FeCo3 (space group I4/mmm) / r2SCAN meta-GGA / bulk modulus: 200 GPa
BaMgCu2 (space group P63/mmc) / GGA-PBEsol / bulk modulus: 40 GPa
AuBiPdSn (space group P3m1, trigonal) / PET-MAD-S 1.6 (machine-learned potential) / bulk modulus: 78 GPa
VMo11 (space group Immm) / GGA-PBEsol / bulk modulus: 275 GPa
Cs2F6IrK (space group Fm-3m, cubic) / BLYP / bulk modulus: 34 GPa
GeIrTa (space group Pnma, orthorhombic) / PET-OMat-S (machine-learned potential) / bulk modulus: 229 GPa
Au4Cd6NiPt (space group I4/mmm, tetragonal) / PET-OMat-S (machine-learned potential) / bulk modulus: 99 GPa
CrB4 (space group Immm) / PET-OMat-S (machine-learned potential) / bulk modulus: 275 GPa [observed: CrB4 (Pnnm): bulk modulus = 232 GPa]
As2AuHf6 (space group P-62m, hexagonal) / GGA-PBEsol / bulk modulus: 146 GPa
Li2AgMnCl6 (space group P1) / GGA-PBEsol / bulk modulus: 30 GPa
Ag4AuCu2In2 (space group Cm, monoclinic) / PET-OMat-S (machine-learned potential) / bulk modulus: 90 GPa
AsRh2SbZr2 (space group P-4m2, tetragonal) / r2SCAN meta-GGA / bulk modulus: 153 GPa
MgLaCd (space group Cmcm) / PET-OMat-S (machine-learned potential) / bulk modulus: 36 GPa
CdCu2S2SiTe2 (space group Fmm2, orthorhombic) / PET-OMat-S (machine-learned potential) / bulk modulus: 55 GPa
BaCoMnP2 (space group I-4m2, tetragonal) / GGA-PBEsol / bulk modulus: 97 GPa
MgY2Zn4 (space group C2/m, monoclinic) / GGA-PBEsol / bulk modulus: 70 GPa
Au3Ni2PdZn6 (space group I4mm, tetragonal) / SevenNet-0 (machine-learned potential) / bulk modulus: 127 GPa
Br6KRbRe (space group F-43m, cubic) / GGA-PBEsol (remark: not the ground state) / bulk modulus: 14 GPa
Fe6Ge4Mg (space group R-3m, rhombohedral) / GGA-PBEsol / bulk modulus: 147 GPa
Be3SeTe3Zn (space group Pmm2, orthorhombic) / PET-MAD-S 1.6 (machine-learned potential) / bulk modulus: 56 GPa
Sr3Ca5 (space group Cmmm) / GGA-PBEsol / bulk modulus: 15 GPa
CaO3Sr2 (space group Fddd, orthorhombic) / MACE-MPA-0 (machine-learned potential) / bulk modulus: 89 GPa
Br2CaClK (space group Cmcm, orthorhombic) / GGA-PBEsol / bulk modulus: 22 GPa
Cd2MgS2Se (space group Cm, monoclinic) / SevenNet-0 (machine-learned potential) / bulk modulus: 49 GPa
V2IrTe6 (space group C2/m) / GGA-PBEsol / bulk modulus: 73 GPa
SeTe2Zn3 (space group P63mc, hexagonal) / GGA-PBEsol / bulk modulus: 54 GPa
NbRu5Ta2Ti2 (space group P4/mmm, tetragonal) / GGA-PBEsol / bulk modulus: 243 GPa
CoRuTa (space group P63/mmc, hexagonal) / r2SCAN meta-GGA / bulk modulus: 279 GPa
Th2NSbO (space group I-4m2) / MACE-MPA-0 (machine-learned potential) / bulk modulus: 98 GPa
HfS2 (space group C2/m, monoclinic) / PET-OMat-S+D3(BJ) (machine-learned potential) / bulk modulus: 40 GPa [observed: HfS2 (P-3m1): bulk modulus = 31.9 GPa]
CoGe2NiSc (space group I-4m2, tetragonal) / GGA-PBEsol / bulk modulus: 139 GPa
Ga3InIr4La2 (space group P-4m2, tetragonal) / BLYP / bulk modulus: 110 GPa